Computed values

o-Fe7C3 (space group Pnma) | optB88-vdW | formation enthalpy: 0.04 eV per atom
AuTeI (space group P21/c) | revTPSS | formation enthalpy: -0.06 eV per atom
AlB2-type TbB2 | r2SCAN0 | formation enthalpy: -0.60 eV per atom
AlB2-type TiB2 | PET-MAD (a learned potential that was trained on r2SCAN), at its own relaxed structure and not DFT's | formation enthalpy: -1.12 eV per atom [lab value: formation enthalpy = -77.4 kcal/mol, or -1.12 eV/atom (298 K, oxygen bomb calorimetry)]
Zn2Te3O8 (space group C2/c) | r2SCANh | formation enthalpy: -1.27 eV per atom [lab value: formation enthalpy = -1722 kJ/mol (powder, 298.15 K, acid-solution calorimetry in 5 N HCl)]
cubic ZrC | rVV10 | formation enthalpy: -0.82 eV per atom [lab value: formation enthalpy = -44.1 kcal/mol, or -0.956 eV/atom (298 K)]
UO (space group Fm-3m) | PBEsol | formation enthalpy: -2.25 eV per atom
NaB15 (space group Imma) | HSE06+D3 | formation enthalpy: -0.06 eV per atom
K2AgIn3Se6 (space group C2/c) | B3LYP | formation enthalpy: -0.94 eV per atom
IrS2 (space group Pnma) | PET-OMat (a learned potential that was trained on PBE), at its own relaxed structure and not DFT's | formation enthalpy: -0.38 eV per atom [lab value: formation enthalpy = -34.6 kcal/mol (298 K)]
Zr2Ag (space group I4/mmm) | B3LYP | formation enthalpy: -0.13 eV per atom
tetragonal BiOBr (space group P4/nmm) | r2SCAN+D3 | formation enthalpy: -1.27 eV per atom [lab value: formation enthalpy = -297 kJ/mol]
CaV2O6 (space group C2/m) | LDA | formation enthalpy: -2.88 eV per atom [lab value: formation enthalpy = -2329.3 kJ/mol (single crystal, 298 K)]
TmPO4 (space group I41/amd) | rev-vdW-DF2 | formation enthalpy: -3.20 eV per atom [lab value: formation enthalpy = -1965 kJ/mol (powder, 298.15 K, oxide-melt solution calorimetry)]
wulfenite (PbMoO4) (space group I41/a) | PBEsol | formation enthalpy: -1.85 eV per atom [lab value: formation enthalpy = -1051.9 kJ/mol (wulfenite, 298.15 K)]
Pb2V2O5(SeO3)2 (space group P-1) | r2SCAN0 | formation enthalpy: -1.67 eV per atom
TlAgSe2 (space group P-31m) | r2SCAN, corrected for spin-orbit coupling | formation enthalpy: 0.06 eV per atom
B33 ZrNi (space group Cmcm) | r2SCANh | formation enthalpy: -0.46 eV per atom [lab value: formation enthalpy = -97.1 kJ/mol, or -0.503 eV/atom (powder, calorimetry)]
Cs2AgF4 (space group Cmce) | HSE06 | formation enthalpy: -2.16 eV per atom
L12 ScAl3 (space group Pm-3m) | revTPSS | formation enthalpy: -0.47 eV per atom [lab value: formation enthalpy = -174 kJ/mol (L12 ordered cubic, 300 K)]
TaMn2 (space group P63/mmc) | B3LYP | formation enthalpy: 0.10 eV per atom [lab value: formation enthalpy = -43.51 kJ/mol, or -0.1503 eV/atom (C14 Laves, MgZn2-type, high-temperature direct synthesis calorimetry)]
Na7Co2O6 (space group C2/c) | PBEsol | formation enthalpy: -1.24 eV per atom
CeOs4P12 (space group Im-3) | r2SCAN+rVV10, corrected for spin-orbit coupling | formation enthalpy: -0.71 eV per atom
wurtzite BeO | SCAN | formation enthalpy: -3.03 eV per atom [lab value: formation enthalpy = -610 kJ/mol (298 K)]
AlTi4N3 (space group P63/mmc) | revPBE | formation enthalpy: -1.34 eV per atom
hexagonal MnPtGa (space group P63/mmc), on the r2SCAN structure | RPA (remark: from α-Mn) | formation enthalpy: -0.64 eV per atom
CsNO3 (space group P31) | r2SCAN+D3 | formation enthalpy: -1.11 eV per atom [lab value: formation enthalpy = -1.0506 eV/atom (298 K)]
YbAgGe (space group P-62m) | AM05 | formation enthalpy: -0.54 eV per atom
Ni3B (space group Pnma) | B3LYP | formation enthalpy: -0.14 eV per atom [lab value: formation enthalpy = -88.9 kJ/mol (orthorhombic, 298 K)]
Be2SiO4 (space group R-3) | RPBE | formation enthalpy: -2.60 eV per atom [lab value: formation enthalpy = -2146 kJ/mol (trigonal, 298 K)]
L21 Ni2TiGa | vdW-DF-cx | formation enthalpy: -0.57 eV per atom [lab value: formation enthalpy = -170 kJ/mol (give or take 0.023, by high-temperature direct reaction calorimetry)]
pyrite-type OsS2 (space group Pa-3) | r²SCAN | formation enthalpy: -0.49 eV per atom [lab value: formation enthalpy = -35.3 kcal/mol (298 K)]